Calculated properties

At the PET-OMat-S (machine-learned potential) level, SrZrPd2As2 [R3m] shows a volume of 22.5 Å³ per atom.
According to PBE0@PBE, AlB3N2P2 [#44] has a calculated smallest direct gap of 3.481 eV.
According to LDA, half-Heusler ZrCoBi (-1.5% uniaxial strain along [110]) has a lowest optical phonon at the zone centre (negative if imaginary) of 185.9 cm⁻¹.
Measurements on InN (P63mc) find a C12 of 104 GPa (wurtzite, 300 K). Measurements on InN (P63mc) find a C11 of 225 GPa (film, grazing-incidence inelastic x-ray scattering), a C13 of 108 GPa (film, grazing-incidence inelastic x-ray scattering) and a C33 of 265 GPa (film, grazing-incidence inelastic x-ray scattering). According to GFN1-xTB (tight binding), wurtzite indium nitride [#186] has a shear modulus (Hill average) of 28.52 GPa, a Young's modulus (Hill average) of 76.15 GPa, an elastic constant C11 of 118.7 GPa, an elastic constant C12 of 57.06 GPa, an elastic constant C13 of 52.35 GPa and an elastic constant C33 of 131.1 GPa.
According to PBEsol, FeCoB2 [I-4m2] (+2% uniaxial strain along [100]) has a density of states within about 0.2 eV of the Fermi level of 0.577 states/eV per atom, a spin polarisation near the Fermi level of -45.08 %, a largest spin moment on one atom of 1.523 μB, an energy relative to the unstrained cell of 3.049 meV/atom and a uniaxial stress, positive in tension of 6.275 GPa.
At the PBE+U level, magnesium cobalt manganese oxide (MgCoMn3O8) [#166] shows a volume of 11.4 Å³ per atom.
At the rVV10 level, ordered Sn0.5Ge0.5Se [#26] (-1.5% uniaxial strain along [100]) shows a volume of 26.9 Å³ per atom.
According to PBE, Sc2FeO3S [#187] (spins alternating (10-10) planes) has a largest spin moment on one atom of 3.341 μB.
At the SCAN level, GeSi3C3Sn [#156] shows a density of states within about 0.2 eV of the Fermi level of 0.221 states/eV per atom.
At the PBE level, Si5P6O25 [#148] shows a lattice constant a of 7.981 Å, a lattice constant c of 24.38 Å, a density of 2.691 g/cm³, a mean distance to the nearest neighbour of 1.565 Å, a shortest distance from Si to its first shell of neighbours of 1.607 Å and a longest distance from Si to its first shell of neighbours of 1.804 Å.
At the PBE level, ordered Sn0.125Ge0.875 [#25] shows a density of states within about 0.2 eV of the Fermi level of 0.041 states/eV per atom.
At the WC level, ordered Zr0.5Ti0.5N [#123] (+1% uniaxial strain along [001], other dimensions held) shows a density of states within about 0.2 eV of the Fermi level of 0.435 states/eV per atom.
At the r2SCAN level, barium sodium osmium oxide (Ba2NaOsO6) [#225] shows a formation energy of -2.21 eV per atom.
At the PBEsol+D3(BJ) level, Ga2NAs [R3m] shows a density of states within about 0.2 eV of the Fermi level of 0.123 states/eV per atom.
At the PBE level, a sheet of HfTe2 shows a mean distance to the nearest neighbour of 2.898 Å, a height between the outermost atoms of 3.534 Å, a lattice constant a of 3.978 Å and a mean distance from the Te site to its 3 nearest neighbours of 2.898 Å.
At the PBEsol level, ordered Zr0.25Hf0.75O2 [#10] (remark: doubtful) shows a mean electron effective mass of 0.88 electron masses.